PBEsol predicts that indium(I) selenide (In2Se) [P-3m1] has an atomic volume of 26.2 A^3/atom.

PBEsol gives NiSbSn [R-3m] ((0001) plane strained biaxially by -1.5%) an atomic volume of 20.4 A^3/atom.

r2SCAN gives the Ti-Ta-Mo-Ir compound TiTaMoIr [F-43m] an atomic volume of 15.7 A^3/atom.

AM05 gives strontium zinc tungstate (Sr2ZnWO6) [Fm-3m] an atomic volume of 12.6 A^3/atom. In the lab, it shows a volume of 12.59 Å³/atom (diffraction).

PET-MAD-S 1.6 (machine-learned potential) predicts that Ti2O [P42/mnm] has an atomic volume of 12.2 A^3/atom.

MACE-MPA-0 (machine-learned potential) predicts that the Zr-Co-Cu compound Zr3Co2Cu3 [P-62m] has an atomic volume of 16.0 A^3/atom.

PET-OMat-S (machine-learned potential) predicts that TaNbW2Co8 [P3m1] (-3% uniaxial strain along [1-100]) has an atomic volume of 12.2 A^3/atom.

MACE-MPA-0 (machine-learned potential) gives the U-Ru-Ga compound URuGa5 [P4/mmm] (remark: not the ground state) an atomic volume of 18.5 A^3/atom.

r2SCAN gives NiAs-type VS [P63/mmc] (at 7.5 GPa) an atomic volume of 12.7 A^3/atom. Experiment gives VS (P63/mmc) at ambient pressure a volume of 14.21 Å³/atom (diffraction).

PBEsol gives lanthanum iron germanide (LaFe3Ge2) [P63/mmc] (non-spin-polarized) an atomic volume of 15.9 A^3/atom.

PBEsol gives Li3MgTl4 [P-4m2] an atomic volume of 22.6 A^3/atom.

PBEsol predicts that the Pd-Pt-Ni-Ga compound PdPtNiGa [P4/nmm] has an atomic volume of 13.4 A^3/atom.

r2SCAN gives MgGa2SiO6 [R3] an atomic volume of 9.2 A^3/atom.

PBEsol gives scandium antimonide (ScSb) [Pm-3m] an atomic volume of 22.8 A^3/atom. Measurements on ScSb (Fm-3m) find a volume of 25.05 Å³/atom (diffraction).

r2SCAN gives potassium lithium strontium phosphide (K2Li2SrP2) [R-3m] ((0001) plane strained biaxially by -2%) an atomic volume of 30.0 A^3/atom.

r2SCAN gives LiNbO3-type lithium tantalate (under uniaxial strain of +2% in the [1-100] direction) an atomic volume of 10.7 A^3/atom. As measured, unstrained LiTaO3 (R3c) has a volume of 10.56 Å³/atom (diffraction).

PET-MAD-S 1.6 (machine-learned potential) gives the Na-Sr-Hg-Bi compound NaSrHgBi [F-43m] an atomic volume of 31.3 A^3/atom.

r2SCAN gives barium iron tantalum oxide (Ba3FeTa2O9) [P-3m1] ((0001) plane strained biaxially by -3%) an atomic volume of 13.1 A^3/atom.

LDA+U predicts that tetragonal barium titanate (remark: doubtful) has an atomic volume of 12.4 A^3/atom. Experiment gives BaTiO3 (P4mm) a volume of 12.85 Å³/atom (diffraction).

MACE-MPA-0 (machine-learned potential) predicts that barium scandium tin oxide (Ba2Sc2Sn2O) [I4/mmm] has an atomic volume of 27.5 A^3/atom.

r2SCAN predicts that Cd2Zn3Se5 [I-4m2] has an atomic volume of 25.0 A^3/atom.

r2SCAN+SOC gives ruthenium aluminum boride (Ru3Al2B2) [Cmmm] an atomic volume of 11.1 A^3/atom.

MACE-MPA-0 (machine-learned potential) gives Sc2S [P63mc] (at 2 GPa) an atomic volume of 20.2 A^3/atom.

MACE-MPA-0 (machine-learned potential) gives ordered Ge4CdSe0.5S2.5Te2 [Cm] an atomic volume of 24.7 A^3/atom.